Crystal & Symmetry & Case & Method & Remark & Highest-frequency Γ mode without LO–TO splitting [cm⁻¹] & lab value \\
\hline
ZrCoNi & Cmcm & - & HSE06 & without LO-TO splitting & 288 & - \\
DyMoO4 & I4_1/amd & - & MACE-MPA-0 (machine-learned potential) & without LO-TO splitting & 815 & - \\
LaFe & Cmcm & - & MACE-MPA-0 (machine-learned potential) & without LO-TO splitting & 140 & - \\
BaCa2Cu2Al2 & R-3m & - & MACE-MPA-0 (machine-learned potential) & doubtful: it relaxed to a cell whose proportions differ from the given one's by over 8%; without LO-TO splitting & 235 & - \\
In5GaP6 & P3m1 & - & PET-OMat-S (machine-learned potential) & without LO-TO splitting & 341 & - \\
SnBrCl & Cmmm & - & r2SCAN & without LO-TO splitting & 210 & - \\
In5GaAs3Sb3 & Pmm2 & - & PBEsol & without LO-TO splitting & 219 & - \\
AgAuNiBi & P3m1 & - & PET-OMat-S (machine-learned potential) & without LO-TO splitting & 205 & - \\
TiCo6Al5 & Cmmm & - & SevenNet-l3i5 (machine-learned potential) & without LO-TO splitting & 333 & - \\
CaCoNiPb2 & P42/mmc & - & PBEsol & without LO-TO splitting & 212 & - \\
Rb2KCrI6 & P-3m1 & - & SevenNet-l3i5 (machine-learned potential) & without LO-TO splitting & 209 & - \\
FePd6Ni & P4/mmm & - & EAM (force field) & without LO-TO splitting & 228 & - \\
MgZn4Se4Te & R3m & - & MACE-MPA-0+D3(BJ) (machine-learned potential) & without LO-TO splitting & 332 & - \\
Ge2Sn2STe3 & P4/mmm & - & PET-OMAD-S (machine-learned potential) & without LO-TO splitting & 139 & - \\
Fe4Pt3Ni & Pmmm & - & EAM (force field) & without LO-TO splitting & 259 & - \\
Pt2Ni3Ge4 & P3m1 & - & MACE-MPA-0 (machine-learned potential) & without LO-TO splitting & 328 & - \\
RbCrSe2 & R-3m & - & PBEsol & without LO-TO splitting & 254 & - \\
LiLa2AuO2Te2 & P-4m2 & - & PBEsol & without LO-TO splitting & 403 & - \\
Na3NO3Se & R3c & - & PBEsol & without LO-TO splitting & 893 & - \\
Y2HfIr3 & P4/mmm & - & PET-MAD-S 1.6 (machine-learned potential) & without LO-TO splitting & 205 & - \\
Pb2SSe & R3m & - & LDA & without LO-TO splitting & 201 & - \\
TiCo2Sn & P4/mmm & (001) biaxial strain, ε = +0.5% & r2SCAN & without LO-TO splitting & 310 & - \\
CaCu2Al & R-3m & - & HSE06 & without LO-TO splitting & 319 & - \\
COTe & R3m & uniaxial strain ε = +2% along [11-20] & rVV10 & doubtful: the differences between the cells may be largely numerical noise or rounding; without LO-TO splitting & 1876 & - \\
C6Cl4O2 & P2_1/c & - & HSE06+D3(BJ) & without LO-TO splitting & 1781 & highest zone-centre phonon = 1690 cm⁻¹ (powder, FTIR absorption) \\
CaSi2 & P4_332 & in the unit cell of SrSi2 & r2SCAN & without LO-TO splitting & 398 & unstrained CaSi2 (layered Zintl phase, R-3m): highest zone-centre phonon = 415 cm⁻¹ (powder, Raman spectroscopy) \\
CaTcF6 & Fm-3m & - & PET-MAD-S 1.6 (machine-learned potential) & without LO-TO splitting & 630 & - \\
wurtzite HgTe & - & in the unit cell of CdTe & PET-MAD-S 1.6+D3(BJ) (machine-learned potential) & without LO-TO splitting & 147 & HgTe (zinc blende, F-43m): highest zone-centre phonon = 116 cm⁻¹ (film, 1.5 K, resonant Raman scattering) \\
ScTiTa2O8 & P2 & - & SevenNet-l3i5 (machine-learned potential) & without LO-TO splitting & 729 & - \\
Mg3BN3 & P4/mmm & (100) biaxial strain, ε = +1.5% & r2SCAN & without LO-TO splitting & 1753 & - \\
Pt12Ni2Ru & I4/m & - & SevenNet-0 (machine-learned potential) & without LO-TO splitting & 165 & - \\
TiPt2S3Se3 & P3m1 & - & rVV10 & without LO-TO splitting & 313 & - \\